At the PW91 level, SiO2 in Fd-3m shows a volume per atom of 18 Å^3/atom. Experiment gives it a volume of 15.04 Å³/atom (diffraction).
According to GGA-PBEsol, HfVO4 in P21/c has a volume per atom of 11 Å^3/atom.
According to PBE+D3(BJ), ZnSn5O6 in Cm (at 10 GPa) has a volume per atom of 14 Å^3/atom.
At the r²SCAN+rVV10 level, LiInSe2 in Pna21 (-2% biaxial strain parallel to (010)) shows a volume per atom of 26 Å^3/atom.
According to GGA-PBEsol, GaAlO3 in R3c has a volume per atom of 9 Å^3/atom.
According to GGA-PBE, Pb2Sn4S3Se3 in Pm (ε_[001] = -1.5%, uniaxial) has a volume per atom of 27 Å^3/atom.
According to MACE-MPA-0 (machine-learned potential), Ru3IrO8 in C2/m (-1.5% biaxial strain parallel to (001)) has a volume per atom of 11 Å^3/atom.
At the GGA-PBEsol level, Ba3ZrSn2O9 in P4/mmm (pressure: 6 GPa) shows a volume per atom of 14 Å^3/atom.
According to LDA+U, PbTi2SnO6 in P4/mmm has a volume per atom of 12 Å^3/atom.
According to GGA-PBEsol, cubic perovskite BaGeO3 (relaxed from C2/m) has a volume per atom of 12 Å^3/atom.
According to GGA-PBEsol, TaNbCN in P3m1 (-1.2% biaxial strain parallel to (11-20)) has a volume per atom of 13 Å^3/atom.
At the r2SCAN meta-GGA level, Sr2CuO3 in Immm (ε_[010] = +0.75%, uniaxial) shows a volume per atom of 15 Å^3/atom. When unstrained Sr2CuO3 (Immm) is measured, the volume is 14.54 Å³/atom (diffraction).
According to DFT-LDA, ordered NiS0.5Te0.5 in R3m (-3.6% biaxial strain parallel to (0001)) has a volume per atom of 16 Å^3/atom.
At the GGA-PBEsol level, rock-salt SnTe (ε_[110] = +1.6%, uniaxial) shows a volume per atom of 31 Å^3/atom. As measured, unstrained SnTe (Fm-3m) has a volume of 31.45 Å³/atom (diffraction).
According to MACE-MPA-0 (machine-learned potential), CoNiSi2As2 in R3m has a volume per atom of 15 Å^3/atom.
At the rigid-ion Morse (force field) level, Li2GeO3 in Cmc21 (-0.8% biaxial strain parallel to (001)) shows a volume per atom of 11 Å^3/atom. When unstrained Li2GeO3 (Cmc21) is measured, the volume is 10.66 Å³/atom (diffraction).
According to EAM (force field), FePtPdNi in P2/m (+1.5% uniaxial strain along [100]) has a volume per atom of 13 Å^3/atom.
According to DFT-LDA, high-temperature clinoenstatite (MgSiO3) in C2/c has a volume per atom of 10 Å^3/atom. Experiment gives MgSiO3 (Pbca) a volume of 10.41 Å³/atom (diffraction).
According to GGA-PBEsol, AuCdGe8 in Cmmm has a volume per atom of 20 Å^3/atom.
At the GGA-PBEsol level, spinel FeIn2S4 shows a volume per atom of 21 Å^3/atom.
At the r2SCAN meta-GGA level, InGa3AlP5 in R3m (+2.25% biaxial strain in the (0001) plane) shows a volume per atom of 22 Å^3/atom.
According to PET-OMat-S (machine-learned potential), Mg2PdZn in P4/mmm has a volume per atom of 17 Å^3/atom.
At the MACE-MPA-0+D3(BJ) (machine-learned potential) level, hexagonal HgO shows a volume per atom of 17 Å^3/atom. When HgO (Imm2) is measured, the volume is 16.13 Å³/atom (diffraction).
According to r2SCAN meta-GGA, CuSi4 in Ccce has a volume per atom of 14 Å^3/atom.